Simulation summary

When tetragonal Ag3Mg2Nb in P4/mmm, no. 123 is calculated with GGA-PBEsol (remark: without LO-TO splitting), the highest Γ-point phonon frequency is 235 1/cm.

We ran GGA-PBEsol on ScW2Al4 in I4/mmm and found that its lowest q = 0 optical phonon frequency ν_opt (minus sign if imaginary) is 122.1 1/cm, its 300 K lattice-scattering resistivity in the basal plane is 16.61 μΩ·cm, its phonon-limited electrical resistivity ρc at 300 K is 30.87 μΩ·cm, its dimensionless electron–phonon coupling λel-ph is 0.256 and its mean free path of electrons at 300 K is 8.491 nm.

When SnPb4Ge5 in R3m is calculated with PET-MAD-S 1.6 (machine-learned potential), the single-crystal elastic constant C44 is 16.80 GPa, the Poisson's ratio from the Hill-averaged bulk and shear moduli is 0.320, the polycrystalline longitudinal sound velocity is 3.221 km s⁻¹, the polycrystalline transverse sound velocity is 1.656 km s⁻¹ and the θD from the mean sound velocity is 174.6 K.

We ran r²SCAN on trigonal Ge3PbSiSn7 in P3m1, no. 156 (under 4.5 GPa) and found that its density of electronic states g(E) within roughly 0.4 eV on either side of the Fermi level is 0.057 states/eV per atom.

We ran HISS on CuCo2Al3 in P4/mmm and found that its calculated band gap is 0.00 eV.

We ran SevenNet-l3i5 (machine-learned potential) on tetragonal O4PtSi in I41md, no. 109 (remark: without LO-TO splitting) and found that its highest Γ-point phonon frequency is 821 1/cm.

When cubic InTi3 in Pm-3n, no. 223 is calculated with GGA-PBEsol, the V/N is 17.4 Å3/atom.

When cubic AuCuSr2 in Fm-3m, no. 225 is calculated with GGA-PBEsol, the density of electronic states g(E) within roughly 0.2 eV on either side of the Fermi level is 0.736 states/eV per atom, the mean Fermi velocity ⟨vF⟩ is 5.773 10⁵ m/s, the shear modulus (VRH average) is 19.50 GPa, the VRH Young's modulus is 50.25 GPa, the single-crystal elastic constant C11 is 63.56 GPa and the single-crystal elastic constant C12 is 27.65 GPa.

When tetragonal BiO4V in I41/a, no. 88 (at the lattice parameters of YVO4) is calculated with HSEsol, the calculated band gap is 2.90 eV.

We ran HSE on hexagonal AgCuSn in P-6m2, no. 187 and found that its lowest q = 0 optical phonon frequency ν_opt (minus sign if imaginary) is 11.88 1/cm.

We ran r²SCAN on orthorhombic CGe2SiSn4 in Amm2, no. 38 and found that its length of lattice vector a is 4.125 Å, its b is 8.254 Å, its c is 11.79 Å, its ρ_calc is 5.459 g cm⁻³, its avg. NN distance rNN is 2.336 Å and its shortest Ge nearest-neighbour distance is 2.072 Å.

We ran r²SCAN on tetragonal PbTi2Zn in P4/mmm, no. 123 and found that its calculated band gap is 0.00 eV.

When Ti3AlB in Pm-3m is calculated with PET-OMat-S (machine-learned potential), the V/N is 15.6 Å3/atom.

When tetragonal Se4SnZn3 in I-42m, no. 121 is calculated with HSE, the lowest q = 0 optical phonon frequency ν_opt (minus sign if imaginary) is 43.38 1/cm.

We ran r²SCAN on Sr2BiI in R-3m and found that its V/N is 41.4 Å3/atom.

When B1 ClNa is calculated with SCAN0, the calculated band gap is 7.75 eV. Measurements on it find a band gap of 8.5 eV.

When tetragonal CaCu2Zr in P4/mmm, no. 123 is calculated with SevenNet-l3i5 (machine-learned potential), the V/N is 19.7 Å3/atom.

We ran AM05 on tetragonal LuO4P in P4/nbm, no. 125 (remark: doubtful: it includes the strain energy of another functional's geometry) and found that its formation enthalpy is -2.97 eV/atom. Experiment gives LuO4P (I41/amd) a formation enthalpy of -1956 kJ/mol (powder, 298.15 K, oxide-melt solution calorimetry).

When orthorhombic RuV5 in Cmmm, no. 65 (biaxially strained by +0.75% in the (100) plane) is calculated with LDA, the density of electronic states g(E) within roughly 0.2 eV on either side of the Fermi level is 0.985 states/eV per atom.

When hexagonal HfO2Sc in P63/mmc, no. 194 is calculated with HISS, the calculated band gap is 0.00 eV.

We ran HSE on monoclinic Hg2Li2SeTe in C2/m, no. 12 and found that its lowest q = 0 optical phonon frequency ν_opt (minus sign if imaginary) is 16.47 1/cm.

When orthorhombic GaInS2 in Pmn21, no. 31 is calculated with GGA-PBEsol (remark: doubtful: it relaxed to a cell whose proportions differ from the given one's by over 8%; without LO-TO splitting), the highest Γ-point phonon frequency is 354 1/cm.

When Ag4C2S5O in P1 is calculated with r²SCAN, the ρ_calc is 4.331 g cm⁻³, the avg. NN distance rNN is 1.870 Å, the length of lattice vector a is 4.072 Å, the b is 5.626 Å, the c is 10.80 Å and the mean nearest-neighbor distance dNN(O) is 1.233 Å.

When WAlS4 in C2/m is calculated with HSE (remark: without LO-TO splitting), the highest Γ-point phonon frequency is 478 1/cm.

When tetragonal Br2Cl2Cs2Ge in I4/mmm, no. 139 is calculated with r²SCAN, the formation enthalpy is -1.65 eV/atom.

We ran optB86b-vdW on rhombohedral Al2MgSr in R3m, no. 160 and found that its density of electronic states g(E) within roughly 0.2 eV on either side of the Fermi level is 0.647 states/eV per atom and its mean Fermi velocity ⟨vF⟩ is 4.699 10⁵ m/s.

When hexagonal AlC2Nb2W in P63mc, no. 186 is calculated with r²SCAN, the V/N is 13.0 Å3/atom.

When C54 TiSi2 in Fddd is calculated with LDA (VWN), the density of electronic states g(E) within roughly 0.2 eV on either side of the Fermi level is 0.376 states/eV per atom.

We ran MACE-MPA-0 (machine-learned potential) on tetragonal RhRu3Sn8 in P422, no. 89 (biaxially strained by -1% in the (100) plane) and found that its lowest q = 0 optical phonon frequency ν_opt (minus sign if imaginary) is 65.50 1/cm.

When Heusler Co2FeSi (biaxially strained by +1.5% in the (001) plane) is calculated with HSE, the lowest q = 0 optical phonon frequency ν_opt (minus sign if imaginary) is 241.1 1/cm.

We ran B3LYP on hexagonal CN2Ni in P-6m2, no. 187 and found that its maximum atom-resolved spin moment is 1.536 Bohr magnetons.

When Mg3PtZn3Ge2 in P-62m is calculated with HSE, the V/N is 17.5 Å3/atom.